Simulation summary

Crystal	Space group	System	Theory	Remark	Result	observed
BaBiNaO6Sn	No. 216	-	DFT-PBE	doubtful	density of states within about 0.2 eV of the Fermi level 0.161 states/eV per atom	-
K3CoF6 (tripotassium hexafluorocobaltate)	No. 225	+4.5% biaxial strain in (001), no Poisson relaxation	DFT-PBE	-	largest spin moment on one atom 3.209 μB	-
Fe5Ni	No. 12	-	DFT-PBEsol	-	lattice constant a 8.852 Å; lattice constant b 2.839 Å; lattice constant c 5.575 Å; density 8.442 g/cm³; mean distance to the nearest neighbour 2.428 Å; β of the conventional cell 108.4 °	-
MoS2 (moly disulfide)	-	isolated sheet, uniaxial strain of +2% parallel to the shortest primitive vector, no Poisson relaxation	PET-OMAD-S (machine-learned potential)	-	lowest optical phonon at the zone centre (negative if imaginary) 257.4 cm⁻¹	-
Cd3S3Se2Zn2	No. 8	under uniaxial strain of +1.5% in the [001] direction	PET-MAD-S 1.6 (machine-learned potential)	-	volume 24.2 Å³/atom	-
Nb4SSe4Te3	-	isolated sheet, uniaxial strain εxx = +3.2%, x ∥ shortest lattice vector	hybrid DFT (HSE06)	-	work function 5.00 eV	-
zincblende cadmium monosulfide	No. 216	-	DFT (LDA)	-	calculated smallest direct gap 0.952 eV	band gap = 2.42 eV (sphalerite, 298 K)
TiRuO4	P-421m	-	DFT-PBE	-	elastic constant C33 311.0 GPa; elastic constant C44 112.1 GPa	-
omega-phase titanium	-	-	SCAN	-	volume 16.9 Å³/atom	Ti (P63/mmc): volume = 17.66 Å³/atom (diffraction)
HfZrO4 (hafnium zirconate)	No. 115	under uniaxial strain of +3% in the [110] direction	SCAN	doubtful	hole mass (harmonic mean over directions) 1.462 m_e	-
AgAl	No. 156	lattice fixed to that of CoAl	DFT-PBE	-	density of states within about 0.2 eV of the Fermi level 0.232 states/eV per atom; mean Fermi velocity 7.391 10⁵ m/s	-
Al2In3P5	No. 160	under biaxial strain of +2.4% in the (0001) plane	DFT-PBE	-	strain normal to the (0001) plane -1.231 %	-
InGa5N6	Cm	+1% uniaxial strain along [001]	DFT (LDA)	-	mean electron mass 0.15 m_e	-
SSeZn2	No. 115	-	WC	-	calculated smallest direct gap 1.457 eV	-
BaNi2O7Si2	No. 63	-	PBE+U	-	volume 13.9 Å³/atom	-
Fe2MnSi	No. 225	-	DFT-PBEsol	-	lowest optical phonon at the zone centre (negative if imaginary) 252.2 cm⁻¹	-